| compound | space group | functional | result | lab value |
|---|---|---|---|---|
| MgZn2P2 | P-3m1 | DFT-HSE06 | theoretical least direct gap 2.15 eV | - |
| YAgS2 | R-3m | DFT-r2SCAN | theoretical least direct gap 2.64 eV | - |
| Ac2ZnO4 | I4/mmm | DFT-HSE06 | theoretical least direct gap 4.36 eV; density 9.36 g/cm³; energy above competing phases 53 meV/atom | - |
| Li5AgAs2 | P-6m2 | DFT-HSE06 | theoretical least direct gap 0.75 eV; density 3.67 g/cm³; energy above competing phases 1 meV/atom | - |
| hexagonal Na3Bi | P63/mmc | DFT-HSE06 | theoretical least direct gap 0.25 eV | Na3Bi (6-layer polytype, P63/mmc): band gap 0.07 eV (film, 3 layers, 4.5 K, scanning tunnelling spectroscopy) |
| NaNO3 | R3m | DFT-HSE06 | theoretical least direct gap 4.67 eV | - |
| Na5MgSnSb | R3m | r2SCAN+rVV10 | theoretical least direct gap 0.65 eV | - |
| MgPtI6 | P-31m | DFT-HSE06 | theoretical least direct gap 1.77 eV | - |
| K2LiRhH6 | P-3m1 | r2SCAN+rVV10 | theoretical least direct gap 3.51 eV | - |
| In2Se3 | C2 | HSE06+D3 | theoretical least direct gap 1.65 eV; density 6.26 g/cm³; energy above competing phases -31 meV/atom | In2Se3 (hexagonal): density 5.8 g/cm³ (298 K); In2Se3 (phase not stated): smallest direct gap 1.42 eV (direct) |
| CsCuS2 | Cmcm | DFT-HSE06 | theoretical least direct gap 2.10 eV | - |
| Bi2InSe4Cl | C2/m | r2SCAN+rVV10 | theoretical least direct gap 1.65 eV | - |